r²SCAN, averaged at 300 K gives vacancy-ordered double perovskite cesium zirconium bromide [Fm3̄m] an average hole effective mass of 1.69 m_e.

DFT-r2SCAN gives CaPtH₆ [R3̄m] an atomic volume of 9 A^3/atom.

r²SCAN+rVV10 gives ordered GaHf₀.₅Zr₀.₅Se [P4mm] a density of 8.30 g/cc, an energy relative to the most stable decomposition products of 54 meV atom⁻¹, an E_coh of 5.07 eV/atom and a N(EF) of 0.45 per eV per atom.

r²SCAN+rVV10 predicts that CaHf₄C₃Bi₂ [P3̄m1] (remark: the magnetic order is undecided) has a net magnetization of 0.1 μB/atom.

DFT-r2SCAN predicts that K₂CdThO₄ [P2/m] has an atomic volume of 17 A^3/atom.

DFT-r2SCAN gives Sr₂Al₂O₅ [Ima2] a density of 4.59 g/cc, an energy relative to the most stable decomposition products of 51 meV atom⁻¹ and an E_coh of 5.99 eV/atom.

r²SCAN+rVV10 gives LaPtH [Cmcm] a density of 10.64 g/cc, an energy relative to the most stable decomposition products of 35 meV atom⁻¹, an E_coh of 5.16 eV/atom and a N(EF) of 0.12 per eV per atom.

DFT-r2SCAN predicts that ZrCoSn [P6̄2m] has a maximum local magnetic moment of 1.33 μB, a saturation magnetization of 0.00 T, an absolute spin polarisation at the Fermi level of 0.0 % and a magnetic energy difference ΔE = E_other − EFM (lowest-energy other order) of -90 meV per magnetic atom.

DFT-r2SCAN gives CeIr2B2 [Fddd] an atomic volume of 15 A^3/atom. In experiments on it, the volume is 15.02 Å³/atom (diffraction).

r²SCAN+rVV10 gives CaYCuCl6 [P312] a density of 2.97 g/cc and an E_coh of 4.26 eV/atom.

DFT-r2SCAN gives a neutral O vacancy in GdMo₂SbO₉ [C2/c] a ΔM_tot per vacancy of 0.00 μB.

DFT-PBE gives the (011) surface of LaRuB2 [Pnma] an E_vac − EF of 1.9 eV.

DFT-HSE06 gives a (111) diamond face strained by −0.5% with hydrogen on two thirds of its sites and OH on the rest an ionization energy of 4.44 eV.

rev-vdW-DF2 gives potassium trichlorocuprate(I) (K₂CuCl₃) [Cmcm] a net magnetization of 0.0 μB/atom.

DFT-r2SCAN gives EuNiIn₂ [Cmcm] a net magnetization of 1.8 μB/atom.

PET-OMat, on slabs that it relaxed and DFT didn't gives EuBe2As2 [P-3m1] (face: (0 0 1)) a ⟨γ⟩_Wulff (MLIP-only slab relaxation) of 0.39 J m-2, an area fraction of the dominant facet family in the Wulff shape (slabs relaxed by MLIP only) of 88 %, an equilibrium morphology flatness (slabs optimized with a machine-learning force field alone) of 1, an elongation of the equilibrium crystal shape from slabs relaxed only with a machine-learning interatomic potential of 1.12, an equilibrium morphology sphericity from slabs optimized solely with a machine learning force field of 0.84 and a fraction of the equilibrium crystal shape covered by {001} facets, from slabs relaxed only with a machine-learned potential of 12 %.

DFT-r2SCAN gives Ac₄Ir₁₆B₁₆H [P1] (spin-restricted) an atomic volume of 13 A^3/atom.

DFT-HSE06 gives Pb2Cd(BO3)2 [P-3] a theoretical band gap of 4.3 eV.

HSE06, with the vacuum from r²SCAN+rVV10 gives the (0001) surface of HfW2O8 [P-3m1] (against: GaAs) an ionization potential from the HSE06 hybrid functional of 10.22 eV and a HSE06 electron affinity of 5.02 eV.

DFT-r2SCAN predicts that ordered Mg₀.₇₅Zn₀.₂₅O [I4/mmm] has an atomic volume of 9 A^3/atom.

DFT-PBEsol gives Sb impurity in Ir at 800 °C an exchange barrier of 0.756 eV and an attempt rate of 2.22 THz.

B3LYP-D3(BJ) saddle energies with OrbMol vibrations in transition-state theory predicts that Ge(iPr)Cl2(NHEt), 200 °C has a log₁₀ S (selectivity for oxide) of 0.78.

PBEsol gives AlN: AlN with 1 C and 2 O added, and 2 N removed, in charge state −2, structure 9422a0 an energy relative to the starting structure of -1.94 eV.

DFT-r2SCAN predicts that BaRh₂Si₂ [I4/mmm] has a theoretical band gap of 0.0 eV.